RbNaO (P4/nmm): calculated and measured properties

Lattice constant c
- calculated, HSE: 6.549 Å
- calculated, r²SCAN: 6.493 Å
- experiment: 6.531 Å (anti-PbFCl)

Lattice constant a
- calculated, r²SCAN: 4.055 Å
- calculated, HSE: 4.066 Å
- experiment: 4.093 Å (diffraction)